With GFN1-xTB (tight binding), we obtain for ordered Ge₀.₁₂₅Si₀.₈₇₅ (Pmm2, #25) (at p = 3 GPa) (remark: without LO-TO splitting) a highest Γ-point phonon frequency of 468 cm⁻¹.
With RPBE, we obtain for Ba₂OBr₂ (Cmmm, #65) (remark: without LO-TO splitting) a highest Γ-point phonon frequency of 337 cm⁻¹.
With DFT-PBEsol, we obtain for Y₄As₂Te₃ (P6̄m2, #187) (remark: without LO-TO splitting) a highest Γ-point phonon frequency of 217 cm⁻¹.
In the lab, unstrained CoSi (P213) shows a highest zone-centre phonon of 420 cm⁻¹ (single crystal, infrared reflectivity). Calculations on B20 cobalt monosilicide (P2₁3, #198) (+1% biaxial (001) strain at constant perpendicular cell length) with GFN1-xTB (tight binding) (remark: without LO-TO splitting) yield a highest Γ-point phonon frequency of 394 cm⁻¹.
With SevenNet-l3i5 (machine-learned potential), we obtain for H₂GeMoO₆ (R3̄, #148) (remark: without LO-TO splitting) a highest Γ-point phonon frequency of 1280 cm⁻¹.
When unstrained ZrSiS (tetragonal PbFCl-type, P4/nmm) is measured, the highest zone-centre phonon is 347 cm⁻¹ (single crystal, 300 K, Raman spectroscopy). Calculations on zirconium silicon sulfide (P4/nmm, #129) (-2.4% (001) biaxial strain) with MACE-MPA-0+D3(BJ) (machine-learned potential) (remark: without LO-TO splitting) yield a highest Γ-point phonon frequency of 381 cm⁻¹.
With DFT (LDA), we obtain for SnGeO2 (P4/nmm) (-1.5% biaxial strain in the (001) plane) (remark: without LO-TO splitting) a highest Γ-point phonon frequency of 564 cm⁻¹.
With MACE-MPA-0 (machine-learned potential), we obtain for Hf₂TaTiO₈ (P4̄m2, #115) (remark: without LO-TO splitting) a highest Γ-point phonon frequency of 690 cm⁻¹.
With r²SCAN+rVV10, we obtain for β-LiPb (Pm3̄m, #221) (remark: doubtful; without LO-TO splitting) a highest Γ-point phonon frequency of 334 cm⁻¹.
In the lab, unstrained HfS2 (1T, P-3m1) shows a highest zone-centre phonon of 340.2 cm⁻¹ (300 K, Raman scattering). Calculations on 1T-HfS2 (P-3m1) (+2% uniaxial strain along [1-100]) with r²SCAN+D3(BJ)-ATM (remark: without LO-TO splitting) yield a highest Γ-point phonon frequency of 330 cm⁻¹.
Calculations on LaZn₂ (P6/mmm, #191) (applied [11̄00]–[0001] shear of +2.25%) with PET-OMat-S (machine-learned potential) (remark: without LO-TO splitting) yield a highest Γ-point phonon frequency of 160 cm⁻¹.
Calculations on PbZn₂PSb (P4mm, #99) with PET-OMAD-S (machine-learned potential) (remark: without LO-TO splitting) yield a highest Γ-point phonon frequency of 223 cm⁻¹.
Calculations on Al4NbC4 (P-3m1) with SevenNet-0 (machine-learned potential) (remark: without LO-TO splitting) yield a highest Γ-point phonon frequency of 821 cm⁻¹.
With MACE-MPA-0 (machine-learned potential), we obtain for RuCo4Cu (C2/m) (remark: without LO-TO splitting) a highest Γ-point phonon frequency of 235 cm⁻¹.
Calculations on InGaNSb (Pmm2, #25) with DFT (LDA) (remark: without LO-TO splitting) yield a highest Γ-point phonon frequency of 552 cm⁻¹.
Calculations on Si3Ge5 (Pmm2) (+1.5% biaxial strain in the (100) plane, other dimensions held) with DFT-PBEsol (remark: without LO-TO splitting) yield a highest Γ-point phonon frequency of 440 cm⁻¹.
In experiments on unstrained CaF2 (fluorite, Fm-3m), the highest zone-centre phonon is 323 cm⁻¹ (single crystal, 300 K, Raman spectroscopy). Calculations on calcium fluoride (Fm3̄m, #225) ([110] axis strained uniaxially by +1.5%) with rSCAN (remark: without LO-TO splitting) yield a highest Γ-point phonon frequency of 332 cm⁻¹.
In experiments on unstrained Te (P3221), the highest zone-centre phonon is 141 cm⁻¹ (Raman at room temperature). Calculations on trigonal tellurium (+1.5% strain along [112̄0], no Poisson relaxation) with PBE+D3(BJ) (remark: without LO-TO splitting) yield a highest Γ-point phonon frequency of 126 cm⁻¹.
Calculations on NbV (Cmmm, #65) (+2.4% (010) biaxial strain) with MACE-MPA-0 (machine-learned potential) (remark: without LO-TO splitting) yield a highest Γ-point phonon frequency of 175 cm⁻¹.
With DFT-PBE, we obtain for ordered SnS₀.₅Se₀.₅ (R3̄m, #166) (-1.5% biaxial (112̄0) strain at constant perpendicular cell length) (remark: without LO-TO splitting) a highest Γ-point phonon frequency of 189 cm⁻¹.
Experimentally, BN (F-43m) has a highest zone-centre phonon of 1056 cm⁻¹ (zinc blende (cubic), Raman scattering). With DFT-PBE, we obtain for BN (F-43m) (remark: without LO-TO splitting) a highest Γ-point phonon frequency of 1028 cm⁻¹.
When TiO2 (P42/mnm) is measured, the highest zone-centre phonon is 826 cm⁻¹ (rutile, Raman-active B2g mode). Calculations on rutile titanium dioxide (P4₂/mnm, #136) with DFT-r2SCAN (remark: without LO-TO splitting) yield a highest Γ-point phonon frequency of 815 cm⁻¹.
Calculations on CdHgSSe (R3m, #160) ([0001] axis strained uniaxially by -1%) with DFT-r2SCAN (remark: without LO-TO splitting) yield a highest Γ-point phonon frequency of 259 cm⁻¹.
Measurements on CuLaO2 (3-layer polytype, R-3m) find a highest zone-centre phonon of 652 cm⁻¹ (powder, Raman). Calculations on CuLaO₂ (R3̄m, #166) with DFT-PBEsol (remark: without LO-TO splitting) yield a highest Γ-point phonon frequency of 397 cm⁻¹.
With DFT-r2SCAN, we obtain for B2 ruthenium aluminide (Pm3̄m, #221) (remark: without LO-TO splitting) a highest Γ-point phonon frequency of 326 cm⁻¹.
With Stillinger-Weber (force field), we obtain for CdHgZn₂Te₄ (I4̄, #82) (remark: without LO-TO splitting) a highest Γ-point phonon frequency of 264 cm⁻¹.
Calculations on TlCu₇O₄ (C2/m, #12) with MACE-MPA-0 (machine-learned potential) (remark: without LO-TO splitting) yield a highest Γ-point phonon frequency of 644 cm⁻¹.
Calculations on zinc silicon nitride (R3m, #160) (constrained to the ZnGeN₂ lattice) with MACE-MPA-0 (machine-learned potential) (remark: without LO-TO splitting) yield a highest Γ-point phonon frequency of 878 cm⁻¹.
Calculations on LaCoPtSi₂ (I4̄m2, #119) with PET-OMat-S (machine-learned potential) (remark: without LO-TO splitting) yield a highest Γ-point phonon frequency of 351 cm⁻¹.
Calculations on PtPdCo₂ (C2/m, #12) with MACE-MPA-0 (machine-learned potential) (remark: without LO-TO splitting) yield a highest Γ-point phonon frequency of 214 cm⁻¹.
As measured, unstrained PbSe (Fm-3m) has a zone-centre TO phonon of 44 cm⁻¹ (300 K). With DFT-PBEsol, we obtain for rock-salt lead selenide ([110] axis strained uniaxially by -0.8%) (remark: without LO-TO splitting) a highest Γ-point phonon frequency of 54 cm⁻¹.
With MACE-MPA-0 (machine-learned potential), we obtain for Mn₂CoNi (P4/mmm, #123) (remark: without LO-TO splitting) a highest Γ-point phonon frequency of 264 cm⁻¹.